First-principles data

FeI2, sheet
functional: HSE06
remark: doubtful: this k-mesh is coarse for a metal
WF: 5.07 eV

Cr3 N7 Zr4 (C2/m), -3% uniaxial deformation along [100], cell otherwise fixed
functional: LDA
DOS within ~0.4 eV of EF: 0.333 states/eV per atom
spin polarization near EF: 0.21 %
maximum site-projected spin moment: 2.691 Bohr magnetons

Cu2 Fe2 O3 (I4₁/amd)
functional: PBE+U
maximum site-projected spin moment: 3.730 Bohr magnetons

O2 V1 (P4₂/mnm), at the lattice parameters of TaO₂
functional: r²SCAN
DOS within ~0.2 eV of EF: 0.405 states/eV per atom
spin polarization near EF: 100 %
maximum site-projected spin moment: 1.193 Bohr magnetons

Al1 Bi1 Ga2 O6 (Cm)
functional: r²SCAN
volume: 11.9 Å^3/atom

Br1 Pb1 S2 Sb1 (C2/m)
functional: PBE
average electron effective mass: 0.32 m0

ordered HfGe₀.₅Si₀.₅O₄ (I4̄)
functional: r²SCAN
average electron effective mass: 1.35 m0

monoclinic AlNbO4 (C2/m), +2.4% uniaxial strain along [100]
functional: HSE06@PBE
computed band gap Eg: 5.61 eV

O5 Ta2 (Pbam)
functional: HSE06@PBE
computed band gap Eg: 4.96 eV
experimental value: O5 Ta2 (phase not stated): band gap 4.2 eV (300 K)

rutile GeO₂, under 16 GPa
functional: PBE
lowest zone-centre optic mode frequency (negative when imaginary): 116.6 1/cm
average high-frequency dielectric constant: 4.219
mean long-wavelength refractive index: 2.054
optical anisotropy Δn (ne − no): 0.080
experimental value: GeO2 (P42/mnm) at ambient pressure: electronic permittivity 4.1 (in the basal plane); GeO2 (hexagonal, P3121) at ambient pressure: size of the birefringence 0.04; GeO2 (tetragonal, rutile, P42/mnm) at ambient pressure: refractive index 2.05

ordered Sr₀.₅Ca₀.₅Cr₂O₄ (Immm)
functional: PBE+U
net magnetic moment μ: 0.86 μ_B/atom

ordered Ta₁.₅Nb₁.₅Si (R32)
functional: PBE
DOS within ~0.2 eV of EF: 1.190 states/eV per atom